Simulation summary

GGA-PBEsol run on cubic ZnFe3S4 (P-43m, cubic) (remark: not the ground state; doubtful) finished: compression modulus = 83 GPa
r²SCAN+rVV10 run on trigonal TaVSSe3 (P3m1, trigonal) (remark: doubtful) finished: volume = 20.8 Å3/atom
r2SCAN meta-GGA run on trigonal Ru7Al2 (P-3m1, trigonal) finished: total magnetic moment per atom = 0.30 Bohr magnetons per atom
HSE06 hybrid DFT run on Ta5Pd (C2/m) finished: enthalpy of formation = -0.17 eV atom⁻¹
optB86b-vdW run on orthorhombic Nb2WHfO8 (Cmmm, orthorhombic) finished: volume = 11.9 Å3/atom
PET-MAD-S 1.6 (machine-learned potential) run on hexagonal Sc4C2SbAs (P-6m2, hexagonal), (11-20) in-plane biaxial strain of +0.5% finished: strain energy = 0.495 meV per atom, average of the two in-plane principal stresses (tension taken as positive) = 0.888 GPa
vdW-DF3-opt2 run on rhombohedral Re2S3Se (R3m, rhombohedral) (remark: doubtful: it relaxed to a cell whose proportions differ from the given one's by over 8%) finished: volume = 17.9 Å3/atom
SevenNet-l3i5 (machine-learned potential) run on rhombohedral Li3TeS3F (R3m, rhombohedral) (remark: without LO-TO splitting) finished: highest optical phonon frequency at Γ = 418 1/cm
GGA-PBEsol run on orthorhombic Y2Co4SiGe (Amm2, orthorhombic), ferromagnetic finished: volume = 15.2 Å3/atom
GGA-PBEsol run on LaMnIn5 (P4/mmm), -1% biaxial strain in the (100) plane finished: unit-cell edge length c = 7.526 Å, ρ = 7.812 g/cm3, mean distance to the closest neighbouring atom = 2.893 Å, shortest Mn–X distance (X in the first shell) = 2.734 Å, distance from manganese to the furthest atom in its first coordination sphere = 2.763 Å, out-of-plane strain normal to (100) = 0.632 %
PET-MAD-S 1.6 (machine-learned potential) run on orthorhombic Sc7Ge2Te2 (Imm2, orthorhombic), +0.75% [001] uniaxial strain finished: volume = 22.4 Å3/atom
r2SCAN meta-GGA run on GaAl7Sb2As6 (Pm) finished: electron effective mass = 0.32 m_0
SevenNet-0 (machine-learned potential) run on IrAsF6 (R-3) finished: compression modulus = 30 GPa
optPBE-vdW run on tetragonal Ti3VCo4 (P4/mmm, tetragonal) finished: total magnetic moment per atom = 0.57 Bohr magnetons per atom
r2SCAN meta-GGA run on LaYRe2CSi2 (Cm) finished: average distance from the Re site to its first coordination shell = 1.943 Å
MACE-MPA-0 (machine-learned potential) run on rhombohedral HfZrTi2N4 (R3m, rhombohedral), under an applied pressure of 6 GPa finished: volume = 10.6 Å3/atom
HSE06 hybrid DFT run on cubic RbBaRhF6 (F-43m, cubic) finished: calculated lowest direct band-gap energy E_dir = 4.708 eV
CHGNet 0.3.0 (machine-learned potential) run on monoclinic gadolinium titanate (Gd2Ti2O7) (C2/m, monoclinic) finished: Voigt–Reuss–Hill shear modulus = 26.78 GPa, isotropic Young's modulus in the Voigt–Reuss–Hill (VRH) scheme = 74.02 GPa, Poisson's ratio from the Hill-averaged bulk and shear moduli = 0.382, longitudinal sound velocity vl (polycrystalline) = 5.260 km/s, S-wave velocity of the polycrystalline material = 2.300 km/s, Debye temperature (elastic) = 309.7 K
MACE-MPA-0 (machine-learned potential) run on tetragonal Sr2TiNbO6 (I4/m, tetragonal) finished: volume = 12.9 Å3/atom
MACE-MPA-0 (machine-learned potential) run on trigonal RuCo6Ag3 (P3m1, trigonal) finished: volume = 13.5 Å3/atom
SOGGA11 run on cubic Nb2MoNi (Fm-3m, cubic) finished: volume = 15.8 Å3/atom
PET-MAD-S 1.6 (machine-learned potential) run on tetragonal ScPt5Sb (P4/mmm, tetragonal) finished: enthalpy of formation = -0.79 eV atom⁻¹
HSE06 hybrid DFT run on trigonal CaFeTeO6 (P312, trigonal), spin spiral, turn angle 120° finished: largest atomic spin magnetic moment = 1.964 Bohr magnetons
r²SCAN+D3(BJ) run on C6Cl4O2 (P21/c), at 4.5 GPa finished: volume = 13.8 Å3/atom; vs experiment: C6Cl4O2 (P21/c) at ambient pressure: volume = 16.71 Å³/atom (123 K, diffraction)